With r2SCAN meta-GGA, we obtain for a (110)-oriented TiTa₄W₅ surface (P4/mmm) (6.8 Å thin film) a theoretical band gap of 0.00 eV.
With DFT (PBEsol), we obtain for CeRh₂Ge₂ (I4/mmm) a theoretical band gap of 0.00 eV.
With DFT-LDA, we obtain for V₂Sn (I4/mmm) a theoretical band gap of 0.00 eV.
Calculations on YbGa (Pm-3m) with MS-PBEl (remark: 4f levels left out) yield a theoretical band gap of 0.00 eV.
With HSE03, we obtain for a (110)-oriented ordered Ga₀.₄Al₀.₆N surface (I4/mmm) (8.2 Å thin film) a theoretical band gap of 2.69 eV. In experiments on Ga0.4Al0.6N (alloy, wurtzite, P63mc), the band gap is 4.72 eV (film, 295 K, optical transmission).
Calculations on a (110) slab of PdCuZnAl (t ≈ 11 Å, outermost Al atoms replaced with Sn) with HSEsol yield a theoretical band gap of 0.00 eV.
Calculations on a (010)-oriented InGaAlP₃ surface (Cc) (17.8 Å thin film) with DFT-LDA yield a theoretical band gap of 1.16 eV.
Calculations on Mg₃Au₂Ge₄ (C2/m) with DFT-LDA yield a theoretical band gap of 0.00 eV.
Calculations on a (11-20)-oriented Ga₃AlAs₃Sb surface (R3m) (8.2 Å thin film) with HSE06 hybrid DFT yield a theoretical band gap of 1.50 eV.
Calculations on the (11-20) surface of CoPt2Ni (R-3m) (12.0 Å film) with HSE06 hybrid DFT yield a theoretical band gap of 0.00 eV.
With HSE06 hybrid DFT, we obtain for a (001)-oriented VAlO₃ surface (P2₁/m) (14.0 Å thin film) (remark: not the ground state) a theoretical band gap of 2.93 eV.
With HSE06 hybrid DFT, we obtain for a (001)-oriented MnSe₂O₅ surface (C2/c) (7.6 Å thin film) a theoretical band gap of 3.84 eV.